LiP in P21/c by DD-PBE0 → calculated largest energy gap near the Fermi level 1.379 eV, calculated E_LUMO − E_HOMO 1.379 eV
Ga3PAsSb in Pmn2_1 by hybrid DFT (HSE06) → calculated largest energy gap near the Fermi level 0.907 eV, calculated E_LUMO − E_HOMO 0.907 eV
BiO2 in P-1 by SCAN → calculated largest energy gap near the Fermi level 1.516 eV, calculated E_LUMO − E_HOMO 1.516 eV [experiment: BiO2 (monoclinic, C2/c): optical gap 2.0 eV (powder, UV-Vis diffuse reflectance)]
In4TeS3 in Pm, Ge substituting for In (site 3 of 4), 6.25% Ge by r2SCAN0 (remark: doubtful) → calculated largest energy gap near the Fermi level 1.517 eV
HgZnS2 in I-42d by hybrid DFT (HSE06) → calculated largest energy gap near the Fermi level 1.643 eV, calculated E_LUMO − E_HOMO 1.643 eV
orthorhombic magnesium silicon nitride, calcium dopant on a magnesium site (Ca_Mg), 1 in 8 by hybrid DFT (HSE06) → calculated largest energy gap near the Fermi level 5.336 eV, calculated E_LUMO − E_HOMO 5.336 eV [experiment: undoped MgSiN2 (wurtzite-type superstructure, orthorhombic, Pna21): band gap 5.6 eV (powder, X-ray absorption and emission spectroscopy)]
Cs2TaSBr5 in I4mm by hybrid DFT (HSE06) → calculated largest energy gap near the Fermi level 2.889 eV, calculated E_LUMO − E_HOMO 2.889 eV
stannite Cu2ZnSiTe4, niobium dopant on a zinc site (Nb_Zn), 1 in 4 by HISS (remark: doubtful: the moment doesn't fit the electron count, so bands are partly filled on this k-mesh) → calculated largest energy gap near the Fermi level 0.218 eV, calculated E_LUMO − E_HOMO 0.000 eV, total spin magnetic moment of the cell 1.25 μ_B, maximum site-projected spin moment 1.169 μ_B [experiment: undoped Cu2ZnSiTe4 (tetragonal, I-42m): band gap 1.47 eV]
CdBi2PbO6 in R3, F substituting for O (site 1 of 2), 1 in 24 by HISS (remark: doubtful: the cells may differ in a second way, such as a distortion that only some of them made, so their differences needn't come from the stated change) → calculated largest energy gap near the Fermi level 1.509 eV, calculated E_LUMO − E_HOMO 1.509 eV
SrLaPSe in R3m, neutral phosphorus vacancy (V_P), 28-atom cell by vdW-DF-cx (remark: doubtful: the k-mesh, or the interpolation on it, may be too coarse) → calculated largest energy gap near the Fermi level 0.756 eV
M-type lutetium orthotantalate, zinc dopant on a tantalum site (Zn_Ta), 1 in 4 by HSE12s → calculated largest energy gap near the Fermi level 2.690 eV, calculated E_LUMO − E_HOMO 0.749 eV, total spin magnetic moment of the cell 3 μ_B, maximum site-projected spin moment 0.863 μ_B
CdHg6ZnS8 in P-42m by hybrid DFT (HSE06) → calculated largest energy gap near the Fermi level 0.895 eV, calculated E_LUMO − E_HOMO 0.895 eV
SrBi2O4 in C2/m, palladium dopant on a bismuth site (Pd_Bi) (site 2 of 2), 25% Pd by hybrid DFT (HSE06) (remark: doubtful) → calculated largest energy gap near the Fermi level 0.781 eV
GaAlS3, neutral sulfur vacancy (V_S) (next to 3 Al and 1 Ga) in a sheet, 20-atom cell by HSE12s → calculated largest energy gap near the Fermi level 2.963 eV, calculated E_LUMO − E_HOMO 2.963 eV
Al5P4Sb in Cm, neutral phosphorus vacancy (V_P) (site 3 of 4), 50-atom cell by HISS → calculated largest energy gap near the Fermi level 0.848 eV, calculated E_LUMO − E_HOMO 0.848 eV, total spin magnetic moment of the cell 1 μ_B, maximum site-projected spin moment 0.127 μ_B
CsMnBiCl6 in P312, neutral cesium self-interstitial (Cs_i), 27-atom cell by hybrid DFT (HSE06) → calculated largest energy gap near the Fermi level 2.475 eV, calculated E_LUMO − E_HOMO 1.700 eV, total spin magnetic moment of the cell 14 μ_B, maximum site-projected spin moment 4.535 μ_B
ramsdellite titanium(IV) oxide in Pnma by optPBE-vdW → calculated largest energy gap near the Fermi level 2.559 eV, calculated E_LUMO − E_HOMO 2.559 eV [experiment: TiO2 (phase not stated): band gap 3.1 eV (298 K)]
Sn2SSe3 in Pmn2_1 by HSE06+D3(BJ) → calculated largest energy gap near the Fermi level 1.287 eV, calculated E_LUMO − E_HOMO 1.287 eV
Mg2SiO4 in Cmc21, Pd substituting for Mg (4-fold site), 1 in 12 by hybrid DFT (HSE06) → calculated largest energy gap near the Fermi level 3.729 eV, calculated E_LUMO − E_HOMO 3.729 eV [experiment: undoped Mg2SiO4 (forsterite, Pnma): band gap 8.8 eV]
In4GaAlN6 in P3, neutral nitrogen vacancy (V_N) (next to 1 Al and 3 In), 36-atom cell by DFT (r2SCAN) → calculated largest energy gap near the Fermi level 1.645 eV, calculated E_LUMO − E_HOMO 0.000 eV
CsBiNb2O7 in Pmc2_1, neutral niobium vacancy (V_Nb), 44-atom cell by DFT (r2SCAN) → calculated largest energy gap near the Fermi level 1.238 eV, calculated E_LUMO − E_HOMO 0.572 eV
Ba2SrSeO6 in Fm-3m by TM → calculated largest energy gap near the Fermi level 3.046 eV, calculated E_LUMO − E_HOMO 3.046 eV
PbSe3 in Pnma, neutral selenium vacancy (V_Se) (2-fold site), 32-atom cell by hybrid DFT (HSE06) → calculated largest energy gap near the Fermi level 0.485 eV, calculated E_LUMO − E_HOMO 0.000 eV
K2SnSeTe in P-1, arsenic dopant on a selenium site (As_Se), 1 in 6 by hybrid DFT (HSE06) (remark: doubtful: a hybrid seldom loses a moment, so this one has probably kept a false state from its start) → calculated largest energy gap near the Fermi level 1.092 eV, calculated E_LUMO − E_HOMO 0.000 eV, total spin magnetic moment of the cell 0.000 μ_B, maximum site-projected spin moment 0.000 μ_B
ilmenite-type calcium metastannate by evGW0@PBEsol → calculated largest energy gap near the Fermi level 5.080 eV, calculated E_LUMO − E_HOMO 5.080 eV [experiment: band gap 4.4 eV (powder, optical absorption)]
Bi2OS2 in Cmme, phosphorus dopant on a sulfur site (P_S) (4-fold site), 1 in 12 by DD-r2SCANH (remark: doubtful: a missing or small moment may come from starting with too little spin, or none) → calculated largest energy gap near the Fermi level 0.913 eV, calculated E_LUMO − E_HOMO 0.000 eV, total spin magnetic moment of the cell 0.000 μ_B, maximum site-projected spin moment 0.000 μ_B [experiment: undoped Bi2OS2 (tetragonal layered, CeOBiS2 type, P4/nmm): band gap 0.99 eV (powder, diffuse reflectance)]
Ti3SiO8 in P2/m, neutral oxygen vacancy (V_O) (site 2 of 4), 48-atom cell by r2SCAN+D3(BJ) → calculated largest energy gap near the Fermi level 1.851 eV, calculated E_LUMO − E_HOMO 0.186 eV
Bi4STe5 in P1 by RS-DDH → calculated largest energy gap near the Fermi level 0.697 eV, calculated E_LUMO − E_HOMO 0.697 eV
AsS2 in P2_1, palladium dopant on a sulfur site (Pd_S) (site 8 of 8), 1 in 16 by hybrid DFT (HSE06) → calculated largest energy gap near the Fermi level 1.657 eV, calculated E_LUMO − E_HOMO 1.657 eV
Ta2Ir2AlSb in Fdd2, neutral aluminum vacancy (V_Al), 24-atom cell by hybrid DFT (HSE06) → calculated largest energy gap near the Fermi level 0.253 eV, calculated E_LUMO − E_HOMO 0.000 eV
β-copper monoiodide in P-3m1, sulfur dopant on an iodine site (S_I), 1 in 18 by HSE06+D3(BJ) (remark: doubtful: the k-mesh, or the interpolation on it, may be too coarse) → calculated largest energy gap near the Fermi level 2.321 eV [experiment: undoped CuI (F-43m): band gap 2.95 eV (298 K)]
LiYS2 in I41/amd by DD-r2SCANH → calculated largest energy gap near the Fermi level 3.534 eV, calculated E_LUMO − E_HOMO 3.534 eV